* beta-tin-type indium antimonide: r2SCAN density of states within about 0.2 eV of the Fermi level 0.385 states/eV per atom, mean Fermi velocity 12.56 10⁵ m/s
* cubic Laves phase TiCo₂: revTPSS volume 11.7 Å³ per atom [observed: volume 12.55 Å³/atom (diffraction)]